First-principles data

When hafnium germanide (HfGe) (Fm-3m) (compare: mixture) is calculated with RPBE, the volume calculated with the RPBE functional is 20.59 Å³ per atom and the ΔEf (RPBE) is -0.552 eV per atom. We ran RPBE on NbPtAl intermetallic (F-43m) (compare: mixture) and found that its volume calculated with the RPBE functional is 18.94 Å³ per atom and its ΔEf (RPBE) is -0.692 eV per atom. When TaMo7Ge4Si12 (P4/mmm) (compare: mixture) is calculated with RPBE, the volume calculated with the RPBE functional is 14.35 Å³ per atom and the ΔEf (RPBE) is -0.361 eV per atom. We ran RPBE on Hf(CN2)2 (P42/mnm) (compare: mixture) and found that its volume calculated with the RPBE functional is 17.82 Å³ per atom and its ΔEf (RPBE) is -0.404 eV per atom. We ran RPBE on Th7Co4Ge2Si7 (Pm) (compare: mixture) and found that its volume calculated with the RPBE functional is 20.97 Å³ per atom, its ΔEf (RPBE) is -0.738 eV per atom and its RPBE max. site moment is 0.00 μB. When ThIr2 intermetallic (Fd-3m) (compare: mixture) is calculated with RPBE, the volume calculated with the RPBE functional is 19.37 Å³ per atom and the ΔEf (RPBE) is -0.807 eV per atom. In the lab, ThIr2 (Fd-3m) shows a volume of 18.73 Å³/atom (diffraction) and a formation enthalpy of -234 kJ/mol, or -0.8084 eV/atom (high-temperature direct synthesis calorimetry). When ZrMnAl intermetallic (Imma) (compare: structure) is calculated with RPBE, the volume calculated with the RPBE functional is 17.02 Å³ per atom, the ΔEf (RPBE) is -0.360 eV per atom and the RPBE max. site moment is 2.48 μB. We ran RPBE on yttrium niobium carbide (Y6Nb3C8) (P-31m) (compare: mixture) and found that its volume calculated with the RPBE functional is 15.27 Å³ per atom, its ΔEf (RPBE) is -0.305 eV per atom and its RPBE max. site moment is 0.02 μB. We ran RPBE on Lu14Si14O47 (Cm) (compare: mixture) and found that its volume calculated with the RPBE functional is 13.46 Å³ per atom and its ΔEf (RPBE) is -2.957 eV per atom. We ran RPBE on PaAl3 intermetallic (Pm-3m) (compare: structure) and found that its volume calculated with the RPBE functional is 20.31 Å³ per atom and its ΔEf (RPBE) is -0.266 eV per atom. We ran RPBE on Pd2PtAl6 (P-3m1) (compare: elements) and found that its volume calculated with the RPBE functional is 17.84 Å³ per atom and its ΔEf (RPBE) is -0.690 eV per atom. When hafnium titanium nitride (Hf5Ti2N8) (Immm) (compare: mixture) is calculated with RPBE, the volume calculated with the RPBE functional is 11.94 Å³ per atom and the ΔEf (RPBE) is -1.454 eV per atom.